Calculated properties

At the vdW-DF3-opt2 level, InB$_{2}$N$_{3}$ (space group P6$_{3}$/m, #176) (remark: doubtful: it includes the strain energy of another functional's geometry) shows an energy of formation of -0.63 eV per atom. According to PBEsol, SnGe$_{3}$Se$_{3}$Te (space group Amm2, #38) (+1% biaxial strain in the (100) plane) has an energy relative to the unstrained cell of 1.352 meV/atom, a mean in-plane stress, positive in tension of 0.960 GPa and a median energy of the optical transitions of 1.575 eV. According to r2SCAN, MoNiAg2Al6 (space group Amm2) (at 9 GPa) has a density of states within about 0.2 eV of the Fermi level of 0.275 states/eV per atom. At the PBEsol level, Ca2PdGa3Al4 (space group P-4m2) shows an elastic constant C33 of 136.1 GPa, an elastic constant C44 of 27.11 GPa, a Poisson's ratio (Hill average) of 0.318, a longitudinal speed of sound in a polycrystal of 5.027 km/s, a transverse speed of sound in a polycrystal of 2.599 km/s and an elastic Debye temperature of 323.8 K. When unstrained PbSnO3 (Fd-3m) is measured, the volume is 15.39 Å³/atom (diffraction). At the PET-MAD-S 1.6 (machine-learned potential) level, PbSnO$_{3}$ (space group I4/mcm, #140) (+0.75% biaxial strain in the (001) plane) shows a volume of 13.6 Å³ per atom. According to PBEsol, Al4B3P3As4 (space group R3m) (+1.5% uniaxial strain along [0001], other dimensions held) (remark: doubtful: the gap is so narrow that the bands may be inverted) has a hole mass (harmonic mean over directions) of 0.273 m_e. According to BEEF-vdW, CuGeP$_{2}$ (space group Ama2, #40) (remark: doubtful: it includes the strain energy of another functional's geometry) has an energy of formation of -0.02 eV per atom. According to MACE-MPA-0 (machine-learned potential), Pd$_{8}$Li (space group I4/mmm, #139) (on the lattice of Pd8Cu) has a shear modulus (Hill average) of 44.04 GPa, a Young's modulus (Hill average) of 118.3 GPa, an elastic constant C11 of 204.5 GPa, an elastic constant C12 of 64.18 GPa, an elastic constant C13 of 109.8 GPa and an elastic constant C33 of 151.3 GPa. According to mBJ, In2GaAlO6 (space group Cm) (+0.5% biaxial strain in the (010) plane) has a mean electron mass of 0.35 electron masses. According to PBEsol, VNbWRu$_{3}$ (space group P4mm, #99) has an energy of formation of -0.11 eV per atom. According to r2SCAN, Co$_{2}$NiSiO$_{4}$ (space group Fmm2, #42) has a volume of 10.9 Å³ per atom. At the HSE06 level, Li$_{4}$FeN$_{2}$ (space group Immm, #71) (remark: doubtful: the run may have ended in a false, metastable or unconverged electronic or spin state) shows an energy of formation of -0.30 eV per atom. According to rVV10, Kr (space group Fm-3m) (at 3 GPa) (remark: doubtful) has a hole mass (harmonic mean over directions) of 1.109 m_e. At the vdW-DF3-opt1 level, HfZr$_{5}$GaSb$_{2}$ (space group Amm2, #38) (-1% biaxial strain in the (001) plane) shows a density of states within about 0.2 eV of the Fermi level of 0.353 states/eV per atom. According to mBEEF, Mn$_{3}$Pd$_{4}$In (space group I4/mmm, #139) (remark: not the ground state) has a calculated band gap of 0.00 eV. According to rev-vdW-DF2, Hf2ZrSnTe6S2 (space group P2/m) has a density of states within about 0.4 eV of the Fermi level of 0.353 states/eV per atom.